Computed values

Cu6Al19Se32 [Cm] by DFT (r2SCAN) => bulk modulus K 48 GPa
Ba3MgSi2O8 [P-3], (11-21) face by DFT (r2SCAN) => E_surf 1.13 J m⁻²
V3AsN [Cmcm] by DFT (r2SCAN) => max. atomic moment 0.93 μ_B, magnetization 0.00 T, absolute DOS spin polarization at EF 0.00 %, energy change from FM to the most stable non-FM ordering -15 meV per magnetic atom
SnAs3 [R-3m] by DFT (r2SCAN) => area-weighted mean surface energy from the Wulff construction 0.33 J m⁻², proportion of the equilibrium particle surface occupied by the dominant facet type 44 %, flatness of the Wulff construction 2.24, elongation of the equilibrium crystal habit 1, formation energy E_f of 5 nm NPs 0.035 eV atom⁻¹
Cs5As3O10 [P41212] by DFT (r2SCAN) => net magnetization 0.00 μB/atom
Ti3Ru6AlGe2 [Immm], (1 3 2) face by DFT (r2SCAN) => E_surf 2.50 J m⁻²
V6O13 [C2/m] by DFT (r2SCAN) (remark: the magnetic order is undecided) => max. atomic moment 0.75 μ_B, magnetization 0.22 T, absolute DOS spin polarization at EF 100 %, energy change from FM to the most stable non-FM ordering 1 meV per magnetic atom
ZnHf3V8O24 [P-1] by hybrid DFT (HSE06) => enthalpy of formation -2.74 eV atom⁻¹
Ga4SbAsP2 [Pmn21] by r2SCAN+rVV10 => net magnetization 0.00 μB/atom
CsGa3Th3Te3 [P-31m] by hybrid DFT (HSE06) => calculated Eg 0.00 eV
Sn2Si5O12 [I-42m] by DFT (r2SCAN) => density ρ 2.64 g/cc, E_hull (compound itself excluded from the hull) 132 meV atom⁻¹, cohesive energy of the solid 5.91 eV atom⁻¹
Ag2TeO4 [Fd-3m] by DFT (r2SCAN) => first-stage gravimetric O2 release capacity 2.9 %
Ga(OH)2F [C2] by vdW-DF3-opt2 => atomic volume 8.4 Å^3/atom
Na2LiSi3B3 [P6_3/mcm] by DFT (r2SCAN) => net magnetization 0.00 μB/atom
Sr3LuInO6 [R-3c], (12-32) surface by DFT (r2SCAN) => E_surf 1.18 J m⁻²
Bi2CdO6 [P-31m] by DFT (r2SCAN) => atomic volume 14.1 Å^3/atom [experiment: Bi2CdO6 (P321): volume 13.93 Å³/atom (diffraction)]
CoCu2Ga7 [P4/mnc], (1 0 0) face, slab: large by DFT (r2SCAN) => energy of adsorption of CH3 (r²SCAN meta-GGA) 0.52 eV
Sr3LaAl8 [Pmma] by BEEF-vdW => density ρ 3.45 g/cc, E_hull (compound itself excluded from the hull) 21 meV atom⁻¹, DOS at the Fermi level 0.53 per eV per atom
Mg2Ta2Mo3N8 [Cmcm], (1 0 2) face by DFT (r2SCAN) => E_surf 2.26 J m⁻²
Mg4Fe8(PO4)(SO4)7F8 [P1] by r2SCAN+U => enthalpy of formation -2.08 eV atom⁻¹
Zr8C2N [C2/m] by DFT (r2SCAN) => atomic volume 18.3 Å^3/atom
SnTaO3 [C2], (0 0 1) face by DFT (r2SCAN) => E_surf 0.46 J m⁻²
CsLuF4 [Pmma] by DFT (r2SCAN) => enthalpy of formation -3.93 eV atom⁻¹
Cu4Mg8Al3SiSe16 [P1] by r2SCANh => calculated Eg 1.84 eV
TiGe2O6 [P4_2/mnm], fluorine at an interstitial site by the study of a defect (r2SCAN, against HSE06's band edges) => defect formation enthalpy at mid-gap EF under the growth conditions most favourable to the defect 4.07 eV, formation energy of interstitial F at mid-gap, referenced to elemental F 1.38 eV
Lu11Y11Ag2O36 [P1] by DFT (r2SCAN) => rigidity modulus 61 GPa, Young's modulus of elasticity 160 GPa
Fe2CoRu [Fm-3m] by DFT (r2SCAN) => atomic volume 12.4 Å^3/atom
Ba16CuAl6TaSb8S40 [Cm] by HSEsol => enthalpy of formation -1.51 eV atom⁻¹
CaMgMo6Se8 [P-1] by DFT (r2SCAN) => net magnetization 0.00 μB/atom
Li2CuCl4 [Imma] by r2SCAN+rVV10 => calculated Eg 0.09 eV
Cu2Si2O5 [P2_1/c] by r2SCAN+U+rVV10 => net magnetization 0.00 μB/atom
AlTi2Nb26S48 [P-31m] by DFT (r2SCAN) (remark: the magnetic order is undecided) => max. atomic moment 0.90 μ_B, magnetization 0.01 T, absolute DOS spin polarization at EF 22 %, energy change from FM to the most stable non-FM ordering 0.0 meV per magnetic atom